Simulation summary

DFT (r2SCAN) gives Zr$_3$NiIr$_2$Bi$_3$ in Imm2, no. 44 a volume of 22 Å3/atom.
DFT (r2SCAN) predicts that HoMgAu in P$\bar{6}$2m, no. 189 has a volume of 22 Å3/atom.
DFT (r2SCAN) gives LiCo$_4$AlO$_8$ in F$\bar{4}$3m, no. 216 a volume of 9 Å3/atom.
r2SCAN+rVV10 gives CdZnP$_2$S$_6$ in R3, no. 146 a volume of 21 Å3/atom.
r2SCAN+rVV10 predicts that PdTh2Te6 in Pm has a volume of 32 Å3/atom.
DFT (r2SCAN) gives MoAg$_4$Zn$_5$ in P4/mmm, no. 123 a volume of 15 Å3/atom.
r2SCAN+rVV10 gives RbSn2Cl5 in I4/mcm a volume of 28 Å3/atom.
DFT (r2SCAN) predicts that GaSeCl in P3m1, no. 156 has a volume of 27 Å3/atom.
r2SCAN+rVV10 gives SiSeS in Pna21 a volume of 23 Å3/atom.
DFT (r2SCAN) predicts that HfIrSn$_4$ in P4/nbm, no. 125 has a volume of 22 Å3/atom.
r2SCAN+rVV10 predicts that TlAcTe$_2$ in P4/mmm, no. 123 has a volume of 34 Å3/atom.
DFT (r2SCAN) gives LiPbSb in F-43m a volume of 26 Å3/atom.
hybrid DFT (HSE06) gives LiZr3PO5 in P3m1 a volume of 13 Å3/atom.
r2SCAN+rVV10 predicts that LiRaCl3 in Pm-3m has a volume of 23 Å3/atom.
DFT (r2SCAN) predicts that NaLi3(NO3)4 in R32 has a volume of 10 Å3/atom.
DFT (r2SCAN) gives NaRe$_2$O$_6$ in Fm$\bar{3}$m, no. 225 a volume of 12 Å3/atom.
r2SCAN+D4 predicts that NOCl in Pnma has a volume of 20 Å3/atom.
r2SCAN+rVV10 gives LiTlHPO$_3$ in P3, no. 143 a volume of 15 Å3/atom. As measured, LiTlHPO3 (C2) has a volume of 13.84 Å³/atom (diffraction).
DFT (r2SCAN) predicts that Y5PdTe4 in Cmcm (no spin) has a volume of 28 Å3/atom.
DFT (r2SCAN) gives TiNb$_2$ in Cmcm, no. 63 a volume of 18 Å3/atom.
DFT (r2SCAN) gives KNb$_3$O$_8$ in Cmcm, no. 63 a volume of 15 Å3/atom. Measurements on KNb3O8 (Cmcm) find a volume of 14.91 Å³/atom (diffraction).
DFT (r2SCAN) gives TlNbO$_3$ in P4mm, no. 99 a volume of 16 Å3/atom.
DFT (r2SCAN) predicts that Mg$_3$Hg$_2$Cd in Pmma, no. 51 has a volume of 21 Å3/atom.
r2SCAN+rVV10 predicts that K$_5$NaO$_2$Cl$_2$ in Amm2, no. 38 has a volume of 24 Å3/atom.